{"compound": "TaMoSe₄", "space_group": "P2/m", "method": "rev-vdW-DF2", "V/N [Å³ per atom]": 21.0}
{"compound": "Sc2Ta2Al3", "space_group": "P6/mmm", "system": "+0.5% biaxial strain in the (0001) plane", "method": "PBEsol", "V/N [Å³ per atom]": 18.0}
{"compound": "Li₁₂Mg₁₆Eu", "space_group": "I4̄3m", "method": "PBE+U", "V/N [Å³ per atom]": 21.9}
{"compound": "AlB2-type YB2", "space_group": "P6/mmm", "system": "-1% uniaxial strain along [11-20]", "method": "PET-MAD-S 1.6 (machine-learned potential)", "V/N [Å³ per atom]": 12.1, "experimental value": "unstrained YB2 (P6/mmm): volume = 12.12 Å³/atom (diffraction)"}